DFT results

Ta3WO6 (space group R3)
functional: r2SCAN
length of lattice vector a: 4.812 angstrom
lattice constant c: 16.83 angstrom

In3Te (space group R-3m)
functional: r2SCAN
length of lattice vector a: 4.187 angstrom
lattice constant c: 23.28 angstrom

ScTi4Ir5 (space group P4/mmm)
functional: r2SCAN
length of lattice vector a: 2.968 angstrom
lattice constant c: 17.31 angstrom
crystallographic density Dx: 13.05 g/cm³
mean nearest-neighbour distance: 2.689 angstrom
shortest interatomic distance d_min: 2.624 angstrom

CaY4Pt5 (space group P4/mmm)
functional: r2SCAN
length of lattice vector a: 3.485 angstrom
lattice constant c: 17.44 angstrom
crystallographic density Dx: 10.75 g/cm³
mean nearest-neighbour distance: 2.983 angstrom
shortest interatomic distance d_min: 2.926 angstrom

ZnAu2F8 (space group P2_1/c), Mg atom occupying a Zn lattice site (Mg_{Zn}), 1-in-4 replacement
functional: r2SCAN
length of lattice vector a: 5.511 angstrom
lattice parameter b: 5.516 angstrom
lattice constant c: 10.76 angstrom
average distance from the impurity site to the 6 nearest atoms: 2.000 angstrom
change in average atomic volume: -0.102 %

Hf5S7Se3, Br substituting for S (site 6 of 7) in a sheet, 1 in 14
functional: r2SCAN
length of lattice vector a: 3.685 angstrom
lattice parameter b: 16.04 angstrom
distance between the outermost atomic planes: 3.362 angstrom
average distance from the impurity site to the 3 nearest atoms: 2.826 angstrom
areal strain based on area per atom: -0.256 %

1T-vanadium diselenide (space group P-3m1), Pb atom occupying a vanadium lattice site (Pb_{V}), Pb doping level: 11.1%
functional: rVV10
length of lattice vector a: 3.514 angstrom
lattice constant c: 6.053 angstrom
average distance from the impurity site to the 6 nearest atoms: 2.815 angstrom
change in average atomic volume: 3.780 %

MnPt3O8, two-dimensional (2D) nanosheet
functional: r2SCAN
length of lattice vector a: 6.105 angstrom
distance between the outermost atomic planes: 1.942 angstrom

CaPbF6 (calcium hexafluoroplumbate) (space group Fm-3m), vanadium atom occupying a Pb lattice site, 1-in-4 replacement
functional: r2SCAN
length of lattice vector a: 8.534 angstrom
average distance from the impurity site to the 6 nearest atoms: 1.866 angstrom
change in average atomic volume: -3.016 %

ZnSnPSb (space group I2_12_12_1), C atom occupying a P lattice site (C_{P}), 1-in-8 replacement
functional: r2SCAN
length of lattice vector a: 5.869 angstrom
lattice parameter b: 5.896 angstrom
lattice constant c: 12.04 angstrom
average distance from the impurity site to the 4 nearest atoms: 2.132 angstrom
change in average atomic volume: -2.961 %

Ta5Mo3 (space group I4mm), Zr atom occupying a Ta lattice site (Zr_{Ta}) (site 1 of 4), 1-in-20 replacement
functional: r2SCAN
length of lattice vector a: 4.561 angstrom
lattice constant c: 13.16 angstrom
average distance from the impurity site to the 14 nearest atoms: 3.027 angstrom
change in average atomic volume: 0.647 %

Cu4O3 (space group I4_1/amd), Mo atom occupying a Cu lattice site (Mo_{Cu}) (2-fold site), 1-in-16 replacement
functional: r2SCAN
length of lattice vector a: 5.841 angstrom
lattice constant c: 9.929 angstrom
average distance from the impurity site to the 2 nearest atoms: 1.969 angstrom
change in average atomic volume: 2.165 %

Ti3CrTe8 (space group R-3m)
functional: rVV10
length of lattice vector a: 7.598 angstrom
lattice constant c: 20.48 angstrom

Cs2GeP2 (space group Ibam)
functional: r2SCAN
length of lattice vector a: 7.539 angstrom
lattice parameter b: 14.37 angstrom
lattice constant c: 6.402 angstrom

Mn2CoZn (space group P4mm)
functional: PBEsol
remark: doubtful
length of lattice vector a: 2.837 angstrom
lattice constant c: 5.659 angstrom
crystallographic density Dx: 8.538 g/cm³
mean nearest-neighbour distance: 2.417 angstrom
shortest interatomic distance d_min: 2.394 angstrom

SnPt3Se8 (space group C2/m)
functional: r2SCAN+rVV10
length of lattice vector a: 23.25 angstrom
lattice parameter b: 3.747 angstrom
lattice constant c: 6.484 angstrom

Ru6GeSi5 (space group Pmmm)
functional: r2SCAN
length of lattice vector a: 2.927 angstrom
lattice parameter b: 5.863 angstrom
lattice constant c: 8.794 angstrom

TaAs (tantalum arsenide) (space group I4_1md), Ca atom occupying a Ta lattice site (Ca_{Ta}), 1-in-18 replacement
functional: r2SCAN
length of lattice vector a: 3.464 angstrom
lattice constant c: 11.77 angstrom
average distance from the impurity site to the 6 nearest atoms: 2.714 angstrom
change in average atomic volume: 1.694 %

rock salt titanium nitride, Pd atom occupying a Ti lattice site (Pd_{Ti}), Pd doping level: 12.5%
functional: r2SCAN
length of lattice vector a: 4.277 angstrom
average distance from the impurity site to the 6 nearest atoms: 2.260 angstrom
change in average atomic volume: 3.161 %

GdTlTe2 (space group R-3m)
functional: PBEsol
length of lattice vector a: 4.396 angstrom
lattice constant c: 23.97 angstrom
crystallographic density Dx: 7.659 g/cm³
mean nearest-neighbour distance: 3.161 angstrom
shortest interatomic distance d_min: 3.087 angstrom
expt.: a = 4.49, c = 24.23 Å (α-NaFeO2 type), density 7.26 g/cm³ (α-NaFeO2 type, X-ray density)

La2PtPd3Al4 (space group P-4m2), Si substituting for Al (site 2 of 3), 1 in 16
functional: r2SCAN
length of lattice vector a: 4.393 angstrom
lattice constant c: 10.15 angstrom
average distance from the impurity site to the 4 nearest atoms: 2.497 angstrom
change in average atomic volume: -0.453 %

Ta2MoSi2C5 (space group P3m1), Nb atom occupying a Ta lattice site (Nb_{Ta}) (site 1 of 2), Nb doping level: 25%
functional: r2SCAN
length of lattice vector a: 3.215 angstrom
lattice constant c: 13.80 angstrom
average distance from the impurity site to the 4 nearest atoms: 2.109 angstrom
change in average atomic volume: 0.089 %

Pt2CuAl (space group P4/mmm), Sb atom occupying an Al lattice site (Sb_{Al}), 1-in-8 replacement
functional: r2SCAN
length of lattice vector a: 3.969 angstrom
lattice constant c: 3.561 angstrom
average distance from the impurity site to the 12 nearest atoms: 2.770 angstrom
change in average atomic volume: 1.972 %

Na2UF6 (space group P321)
functional: PBEsol
length of lattice vector a: 5.992 angstrom
lattice constant c: 3.675 angstrom
expt.: a = 5.95, c = 3.74 Å (β2)

L21 TiCu2Al, Pt atom occupying an Al lattice site (Pt_{Al}), 1-in-8 replacement
functional: r2SCAN
length of lattice vector a: 5.977 angstrom
average distance from the impurity site to the 8 nearest atoms: 2.649 angstrom
change in average atomic volume: -0.171 %

MnGaGe (space group P4/nmm)
functional: PBEsol
length of lattice vector a: 3.878 angstrom
lattice constant c: 5.753 angstrom
expt.: a = 3.963, c = 5.895 Å (Cu2Sb type)

TiAl3-type Pd3In, Pt atom occupying an In lattice site (Pt_{In}), 1-in-8 replacement
functional: r2SCAN
length of lattice vector a: 4.058 angstrom
lattice constant c: 7.694 angstrom
average distance from the impurity site to the 12 nearest atoms: 2.797 angstrom
change in average atomic volume: -0.857 %

RhNiCu6 (space group P4/mmm), Ag substituting for Cu (next to 8 Cu and 4 Rh), 1 in 24
functional: r2SCAN
length of lattice vector a: 3.647 angstrom
lattice constant c: 7.114 angstrom
average distance from the impurity site to the 12 nearest atoms: 2.640 angstrom
change in average atomic volume: 1.595 %

Ir3Rh2 (space group I4/mmm), Cu substituting for Rh, 1 in 10
functional: r2SCAN
length of lattice vector a: 2.699 angstrom
lattice constant c: 19.16 angstrom
average distance from the impurity site to the 12 nearest atoms: 2.708 angstrom
change in average atomic volume: -0.392 %

MgTl2SnTe4 (space group I-42m), Sb atom occupying a Sn lattice site (Sb_{Sn}), 1-in-4 replacement
functional: r2SCAN
length of lattice vector a: 8.655 angstrom
lattice constant c: 7.232 angstrom
average distance from the impurity site to the 4 nearest atoms: 2.866 angstrom
change in average atomic volume: 0.287 %

L12 Pd3Sn
functional: r2SCAN
length of lattice vector a: 4.002 angstrom
expt.: a = 3.978 Å (296 K, powder XRD)

LiNbO3-type zinc metatitanate (space group R3c), Cr atom occupying a Zn lattice site (Cr_{Zn}), 1-in-8 replacement
functional: r2SCAN
length of lattice vector a: 5.077 angstrom
lattice constant c: 13.76 angstrom
average distance from the impurity site to the 6 nearest atoms: 2.005 angstrom
change in average atomic volume: -0.198 %